SnGeSeTe (R3m) | GGA-PBE | ΔEf: -0.25 eV atom⁻¹
W4Ge3Si5 (Amm2) | r²SCAN+rVV10 | density of states within about 0.4 eV of the Fermi energy: 0.144 states/eV per atom
GeSi5 (P2/m), B substituting for Si (site 5 of 5), 10% B | GGA-PBEsol | a-axis length: 5.362 Å | unit-cell edge length b: 3.753 Å | c lattice constant: 11.29 Å | average of the 4 shortest interatomic distances from the doping site: 2.075 Å | per-atom volume change ΔV/V0: -7.426 %
InCu2LaO4 (P-1) | HSE06 | calculated largest gap near EF: 2.489 eV | calculated energy of the lowest unoccupied state relative to the highest occupied state: 2.489 eV
ordered Ga0.5Al0.5Te (P3m1), two-dimensional (2D) nanosheet, 1 layer | PBE+D3 (remark: doubtful) | conduction band minimum below the vacuum level: 3.44 eV
α-cristobalite SiO2 (P41212) | r²SCAN (remark: doubtful: it includes the strain energy of another functional's geometry) | ΔEf: -3.05 eV atom⁻¹; vs experimental value: formation enthalpy -908.35 kJ/mol (α cristobalite, 298 K)
ordered Sn0.5Si0.25Ge0.25 (P-4m2) | GGA-PBEsol | mean atomic volume: 27.8 A^3/atom
ordered Zn0.75Cd0.25As2 (C222), neutral Cd-on-Zn antisite defect (site 2 of 2), 24-atom cell, from the pure elements | r²SCAN | defect formation enthalpy ΔHf: 0.10 eV
Sc2AgNaTe4 (P4/mmm), Br substitutional on Te (next to 2 Ag and 4 Sc), 1 in 16 | LDA (remark: doubtful: it includes the strain energy of another functional's geometry) | substitutional energy: -0.54 eV
NbTaLiNaO6 (C2) | GGA-PBEsol | average distance from Li to its 4 nearest neighbors: 2.025 Å | average distance from Na to its 4 nearest neighbors: 2.341 Å
GeSi2N4 (Pm), C substitutional on N (site 2 of 8), 6.25% C | WC | net μ_spin per cell: 1 μ_B | largest on-site spin moment: 0.243 μ_B
Sb4SeTe5 (P-1), neutral Sb interstitial, 30-atom cell, from the pure elements | r²SCAN+rVV10 (remark: doubtful: it includes the strain energy of another functional's geometry) | defect formation enthalpy ΔHf: 2.30 eV
GaB2N2As (Cm) | GGA-PBE | calculated electronic band gap: 0.21 eV
ZrTi3O8 (Pm), neutral O vacancy (site 8 of 8), 24-atom cell, from the pure elements | GGA-PBE (remark: doubtful: it includes the strain energy of another functional's geometry) | defect formation enthalpy ΔHf: 5.17 eV
A-type Y2O3 (P-3m1), (0001) surface, 11.6 Å film | HSEsol | conduction band minimum below the vacuum level: 1.87 eV; vs experimental value: Y2O3 (Ia-3): electron affinity 1.84 eV
r-boron nitride, two-dimensional (2D) nanosheet, 3 layers | vdW-DF2 | calculated electronic band gap: 4.33 eV; vs experimental value: BN (R3m): optical gap 6.15 eV (film, 1 layer, 4 K, deep-UV reflectance contrast)
(11-20) Cd3Se2Te surface (P3m1), 9.0 Å film | HSE06@PBE | calculated electronic band gap: 1.95 eV
SnNbSe2Te2 (P2/m) | rev-vdW-DF2 | ΔEf: -0.38 eV atom⁻¹
K2Se3 (Cmc21), (110) surface, 6.0 Å film | GGA-PBE (remark: doubtful: it includes the strain energy of another functional's geometry) | γ_surf: 0.11 J/m^2
Mo3S5Se (Cm) | PBE+D3(BJ) | calculated electronic band gap: 0.75 eV
zinc-blende Sn0.5Si0.5 | GFN1-xTB (tight binding) | bulk modulus B0: 64 GPa
ordered Al1.5Ga0.5O3 (Cm), neutral Al vacancy (site 2 of 3), 30-atom cell | GGA-PBE | net μ_spin per cell: 3 μ_B | largest on-site spin moment: 0.767 μ_B
(11-20) wurtzite cadmium sulphide surface, 8.4 Å film | revPBE | calculated lowest direct bandgap: 1.958 eV; vs experimental value: bulk CdS (P63mc): band gap 2.58 eV (at 1.3 K)
Ti2SSe3, sheet | LDA (remark: doubtful) | work function: 5.59 eV
TaSi3C4 (P3m1) | GGA-PBEsol | elastic stiffness constant C33: 490.8 GPa | elastic stiffness constant C44: 67.04 GPa | Poisson's ratio (Voigt–Reuss–Hill average): 0.271 | polycrystalline P-wave velocity: 8.031 km s⁻¹ | aggregate shear-wave velocity VS: 4.502 km s⁻¹ | Debye temperature (elastic): 665.2 K
(10-10) hexagonal nickel selenide surface (P63/mmc), 6.3 Å film | r²SCAN | work function: 5.14 eV
Ga4B2Sb3P3 (P1) | PET-MAD-S 1.6 (machine-learned potential) | polycrystalline shear modulus in the Voigt-Reuss-Hill approximation: 54.13 GPa | E_Hill: 131.8 GPa | ω_max(Γ) of the simulation cell: 623.2 1/cm | ΔH_mix relative to Ga2BP3 (Cc) and Ga2BSb3 (Cc): 104.0 meV/atom | Poisson's ratio (Voigt–Reuss–Hill average): 0.217 | Vickers hardness predicted by an empirical model: 8.173 GPa
KCNS (Pbcm), (010) surface, 13.1 Å film | r²SCAN+rVV10 | conduction band minimum below the vacuum level: 1.62 eV
LaTeCl (P4/nmm) | r²SCAN | a-axis length: 4.558 Å | c lattice constant: 8.312 Å; vs experimental value: a = 4.517, c = 8.274 Å (X-ray diffraction)
(11-20) ordered Sc0.5Ga0.5N surface (P3m1), 5.1 Å film | GGA-PBE | conduction band minimum below the vacuum level: 2.93 eV
BiSbTe3 (R3m) | r²SCAN+rVV10 | calculated electronic band gap: 0.22 eV
TiMoCoAu (P4mm), (110) surface, 9.0 Å film | GGA-PBE | γ_surf: 1.76 J/m^2